First-principles data

| Compound | Symmetry | System | Functional | Remark | Highest phonon wavenumber at q = 0 (without LO–TO splitting) [1/cm] | experimental value |
|---|---|---|---|---|---|---|
| ordered In₀.₅Al₀.₅N | P3m1 | +0.5% uniaxial strain along [0001] | MACE-MPA-0 (machine-learned potential) | without LO-TO splitting | 701 | - |
| TiSnS₄ | P3̄m1 | +1.6% biaxial strain in the (0001) plane | PBE+D3(BJ) | without LO-TO splitting | 361 | - |
| Bi₂OSI₂ | P4̄m2 | - | PBE+D3(BJ) | without LO-TO splitting | 331 | - |
| LaLi₂In | Fm3̄m | at 0.5 GPa | PET-OMat-S (machine-learned potential) | without LO-TO splitting | 314 | - |
| rhombohedral arsenic | - | +2.4% uniaxial strain along [1-100], other dimensions held | PBE+D4 | without LO-TO splitting | 233 | As (R-3m): highest zone-centre phonon 256 cm⁻¹ (at room temperature, by Raman spectroscopy, on a single crystal) |
| Al₃V₃N₈ | Pm | - | SevenNet-l3i5 (machine-learned potential) | without LO-TO splitting | 856 | - |
| IrPd₃GeSi₃ | Pm | - | SevenNet-0 (machine-learned potential) | without LO-TO splitting | 329 | - |
| NiO (nickel oxide) | P4₂/mmc | - | rigid-ion Morse (force field) | without LO-TO splitting | 782 | NiO (R-3m): highest zone-centre phonon 398.6 cm⁻¹ (295 K, infrared reflectivity) |